At the G0W0 from r2SCAN+U with spin-orbit coupling level, CoBr2 [P-3m1] (on the r2SCAN+U+rVV10 structure) shows a calculated band gap of 4.28 eV. As measured, CoBr2 (P-3m1) has a band gap of 3.0 eV (film, 1 layer, scanning tunnelling spectroscopy).
At the HSE06+D3 level, K2Cd(CN)4 [Fd-3m] shows a calculated band gap of 7.68 eV.
At the G0W0 from r2SCAN level, Cs2AgSbCl6 double perovskite (r2SCAN+rVV10 optimized structure) shows a calculated band gap of 2.72 eV.
At the MS2 level, CsYCdSe3 [Cmcm] shows a calculated band gap of 2.60 eV. Measurements on it find an optical gap of 2.54 eV (for light along the 11.1 Å axis, at an unstated temperature, by optical absorption, on a single crystal).
At the PBE0 level, Cs2ZnSn3Se8 [P212121] (remark: it relaxed far from the starting structure) shows a calculated band gap of 3.03 eV. When it is measured, the band gap is 2.12 eV (orthorhombic).
At the r2SCAN+DMFT on the frontier bands at 600 K, paramagnetic level, spinel ZnCr2O4 (using the r2SCAN+U-optimized structure) shows a calculated band gap of 4.60 eV.
At the vdW-DF2 level, 9R-BaRuO3 [R-3m] shows a calculated band gap of 0.10 eV.
According to optB86b-vdW, BaLa2In2Se7 [Pbam] has a calculated band gap of 0.65 eV.
According to r2SCAN0, KSi2P3 [C2/c] has a calculated band gap of 2.48 eV.
At the AM05 level, Pb7O4(BO3)Br3 [C2/c] shows a calculated band gap of 1.95 eV.
At the HSE06, corrected for spin-orbit coupling level, BeTe [F-43m] shows a calculated band gap of 2.35 eV. In the lab, it shows a band gap of 2.7 eV (zincblende).
According to B3LYP, KAsSe2 [Cc] (r2SCAN+rVV10 optimized structure) has a calculated band gap of 2.67 eV.